Calculated properties

Task: estimate the r2SCAN meta-GGA result for Sc2PdZn (space group P4/mmm).
Answer: mean atomic volume 18.1 A^3/atom

Task: estimate the r2SCAN meta-GGA result for La4Se3S3 (space group Pmc21).
Answer: mean atomic volume 26.9 A^3/atom

Task: estimate the HISS result for LaTi2Ir3 (space group P4/mmm).
Answer: mean atomic volume 16.9 A^3/atom

Task: estimate the EAM (force field) result for W3Ta4Mo5 (space group Imm2).
Answer: mean atomic volume 16.4 A^3/atom

Task: estimate the HSE06 hybrid DFT result for BaAgGe3 (space group I4mm).
Answer: mean atomic volume 23.0 A^3/atom

Task: estimate the PET-OMat-S (machine-learned potential) result for WC-type zirconium monotelluride (+1.6% (10-10) biaxial strain).
Answer: mean atomic volume 24.7 A^3/atom
In the lab, unstrained ZrTe (P-6m2) shows a volume of 23.68 Å³/atom (diffraction).

Q: What does PET-OMat-S (machine-learned potential) give for Ta2Nb3CN4 (space group P-6m2)?
A: The mean atomic volume is 11.2 A^3/atom.

Task: estimate the DFT (PBEsol) result for FrBiBr6 (space group R-3) (+2.25% (11-20) biaxial strain).
Answer: mean atomic volume 36.2 A^3/atom

Task: estimate the WC result for Mg2CdZnTe4 (space group P-4m2).
Answer: mean atomic volume 32.7 A^3/atom

Task: estimate the SCAN+rVV10 result for HfPbSe3Te (space group P3m1) (+0.8% biaxial strain in the (0001) plane).
Answer: mean atomic volume 28.1 A^3/atom

Task: estimate the r2SCAN meta-GGA result for SrCaPt2Ga (space group Imm2) (-1% (010) biaxial strain).
Answer: mean atomic volume 22.1 A^3/atom

Q: What does HSE06 hybrid DFT give for ferroelectric lithium metaniobate (+1% (11-20) biaxial strain)?
A: The mean atomic volume is 10.7 A^3/atom.
Measurements on unstrained LiNbO3 (R3c) find a volume of 10.62 Å³/atom (293 K, diffraction).

Task: estimate the SevenNet-0 (machine-learned potential) result for Hf2GeN (space group P63/mmc).
Answer: mean atomic volume 15.5 A^3/atom

Q: What does DFT (PBEsol) give for TaNbMo6 (space group P4/mmm) (+2% biaxial strain in the (100) plane)?
A: The mean atomic volume is 16.1 A^3/atom.

Q: What does r2SCANh give for Al3B2As5 (space group R3m) (-2.4% (10-10) biaxial strain)?
A: The mean atomic volume is 18.4 A^3/atom.

Q: What does HSE06 hybrid DFT give for NaRbTe (space group F-43m)?
A: The mean atomic volume is 43.2 A^3/atom.

Q: What does DFT-LDA give for AgYSn2 (space group P4/mmm)?
A: The mean atomic volume is 21.9 A^3/atom.

Q: What does HSE06 hybrid DFT give for Sn3Ge2C (space group I-4m2) (ε_[001] = -2%, uniaxial)?
A: The mean atomic volume is 23.7 A^3/atom.

Task: estimate the DFT (PBEsol) result for RbLiMgTe2 (space group I-4m2).
Answer: mean atomic volume 31.1 A^3/atom

Task: estimate the DFT (PBEsol) result for Cd2SnSe2Te (space group C2/m) (remark: doubtful: it relaxed to a cell whose proportions differ from the given one's by over 8%).
Answer: mean atomic volume 25.2 A^3/atom

Task: estimate the rVV10 result for SbAs5P6 (space group P31m).
Answer: mean atomic volume 24.6 A^3/atom

Q: What does PET-OMat-S (machine-learned potential) give for Sr2AuSb (space group Fm-3m)?
A: The mean atomic volume is 31.1 A^3/atom.

Task: estimate the DFT (PBEsol) result for InAl3P2SbAs (space group Amm2) (at 4.5 GPa).
Answer: mean atomic volume 22.8 A^3/atom

Task: estimate the rVV10 result for carbon (C) (space group R-3m).
Answer: mean atomic volume 9.0 A^3/atom
In the lab, C (Fd-3m) shows a volume of 5.67 Å³/atom (diffraction).